First-principles data

Formula & Symmetry & Case & Method & Remark & Volume [Å³ per atom] & experiment \\
\hline
SnCdPb$_{2}$Se$_{2}$S$_{2}$ & Pm & - & r2SCAN meta-GGA & - & 26 & - \\
Mo-Ru compound MoRu$_{12}$ & Im$\bar{3}$ & - & GFN1-xTB (tight binding) & - & 15 & - \\
Ru3PtAl4 & Pmmm & - & HSE06 hybrid DFT & - & 13 & - \\
half-Heusler PtTiGe & - & - & DFT (PBEsol) & - & 17 & - \\
barium niobium tin oxide Ba$_{3}$Nb$_{2}$SnO$_{9}$ & P$\bar{3}$m1 & -2% equibiaxial strain in (10$\bar{1}$0) & r2SCAN meta-GGA & - & 14 & - \\
barium strontium calcium sulfide BaSr$_{2}$CaS$_{4}$ & Cmmm & -1% equibiaxial strain in (001) & PET-OMat-S (machine-learned potential) & - & 28 & - \\
CuSbS$_{2}$ & Pnma & at 3 GPa & CHGNet 0.3.0 (machine-learned potential) & doubtful: it relaxed to a cell whose proportions differ from the given one's by over 8% & 20 & CuSbS2 (Pnma) at ambient pressure: volume 20.69 Å³/atom (diffraction) \\
Cr3CP & Cmcm & - & DFT (PBEsol) & - & 10 & - \\
Sr-Mg-Sn compound Sr$_{2}$MgSn$_{3}$ & Cm & - & DFT (PBEsol) & - & 29 & - \\
HoSH & P$\bar{6}$m2 & - & DFT (PBEsol) & - & 14 & - \\
GeBi$_{6}$Te$_{10}$ & R$\bar{3}$m & -1.2% equibiaxial strain in (0001) & r2SCAN+D3(BJ) & - & 34 & - \\
Co-Pd compound Co$_{3}$Pd$_{5}$ & Pmm2 & - & SevenNet-0 (machine-learned potential) & - & 14 & - \\
Hf-Fe-Zn compound Hf$_{4}$Fe$_{3}$Zn & P4/mmm & - & r2SCAN+rVV10 & - & 16 & - \\
platinum lead germanide Pt$_{5}$PbGe & P4/mmm & - & DFT-LDA & - & 16 & - \\
Al$_{3}$InB$_{2}$N$_{6}$ & P3m1 & at 10 GPa & r2SCAN meta-GGA & - & 9 & - \\
yttrium oxide Y$_{4}$O$_{3}$ & R$\bar{3}$m & at 4 GPa & DFT (PBEsol) & - & 16 & - \\